First-principles data

- MoNi4 in I4/m: HISS V/N 11 Å3/atom; vs lab value: volume 11.66 Å³/atom (diffraction)
- CoCuAl4 in R-3m: HSE lowest ω_opt(Γ) (< 0 if imaginary) 111.3 cm-1